Calculated properties

compound	symmetry	system	functional	remark	result	experiment
Ag2CdSiTeS3	Cm, No. 8	-	r²SCAN	-	formation energy -0.46 eV per atom	-
MgSnS3	Cmc2_1, No. 36	-	rev-vdW-DF2	-	net magnetic moment μ 0.00 μB per atom	-
NbIrSn	F-43m	no spin	r²SCAN	-	formation energy -0.65 eV per atom	-
GaAsO4	Pnma, No. 62	-	HSE06	-	mean atomic volume 11.4 Å^3/atom	GaAsO4 (P3121): volume = 13.61 Å³/atom (173 K, diffraction)
Li2MoO4	R-3, No. 148	-	r²SCAN	-	ρ_calc 3.07 g/cm3; energy above the convex hull of competing phases -61 meV atom⁻¹; cohesive energy 5.20 eV per atom	density = 3.03 g/cm³ (single crystal)
Sc2Ru4SnTe	P4/mmm, No. 123	(113) face	r²SCAN	-	work function 3.84 eV	-
AgCuMgSiTe3Se	Pc, No. 7	-	r2SCAN+rVV10	-	formation energy -0.38 eV per atom	-
CdB2O4	P6_3, No. 173	(11-20) face	r²SCAN	-	surface formation energy 1.17 J m⁻²	-
Ni3Be2	I4/mmm, No. 139	-	r²SCAN	the magnetic order is undecided	maximum local magnetic moment 0.83 μ_B; saturation magnetic polarisation Js 0.18 T; magnitude of the spin polarization at the Fermi level 34 %; magnetic energy difference ΔE = E_other − EFM (lowest-energy other order) 0.0 meV per magnetic atom	-
Ag2CdSnSe3S	Cm, No. 8	-	r2SCAN+rVV10	-	ρ_calc 5.58 g/cm3; energy above the convex hull of competing phases 18 meV atom⁻¹; cohesive energy 3.18 eV per atom	-
RaBa3(PF6)8	Amm2, No. 38	-	HSE06+D3	-	calculated band-gap energy 9.59 eV	-
Pr3P2	R-3m, No. 166	-	r2SCAN+rVV10	-	mean atomic volume 29.8 Å^3/atom	-
AgScInO3(OH)	P21/m	(001) surface	r²SCAN	-	surface formation energy 0.46 J m⁻²	-
Sr3Zr2O5S2	Cmc2_1, No. 36	-	r²SCAN	-	bulk modulus 98 GPa	-
La2ScAlO6	P2_1/c, No. 14	-	HSE06	-	calculated minimum direct band gap 5.93 eV	-
Cs2O	Pnma, No. 62	-	HSE06	-	calculated band-gap energy 1.97 eV	Cs2O (R-3m): band gap = 2.0 eV
HgAl2F6	Fd-3m, No. 227	-	r2SCAN+rVV10	-	bulk modulus 95 GPa	-
NaSc2SnO2	P-3m1, No. 164	(0001) face	r²SCAN	-	work function 3.21 eV	-
MnNi2	I4_1/amd, No. 141	-	r²SCAN	-	formation energy -0.19 eV per atom	-
USiSe	I4/mmm, No. 139	-	r²SCAN	the magnetic order is undecided	net magnetic moment μ 0.72 μB per atom	-
La10Ru7Rh3Si10	P-4m2	-	r²SCAN	-	formation energy -0.90 eV per atom	-
TiNb2N4	P6_3/mmc, No. 194	-	r²SCAN	-	ρ_calc 6.76 g/cm3; cohesive energy 6.47 eV per atom; electronic density of states at the Fermi level N(EF) 0.149 per eV per atom	-
Sc2O3	R-3c	-	HSE06	-	net magnetic moment μ 0.00 μB per atom	-
Ba2IF3	P4/nmm, No. 129	-	r²SCAN	-	ρ_calc 5.07 g/cm3; energy above the convex hull of competing phases 10 meV atom⁻¹; cohesive energy 5.01 eV per atom	-